Calculated properties

Within a learned potential, Reuss's bound at 300 K, on a structure that the potential relaxed and DFT didn't, PON [#148] is found to have a Reuss bulk modulus at room temperature from a machine-learning interatomic potential of 21.4 GPa. Experiment gives PON (alloy, I-42d) a bulk modulus of 71 GPa (X-ray diffraction in a diamond anvil cell to 48 GPa).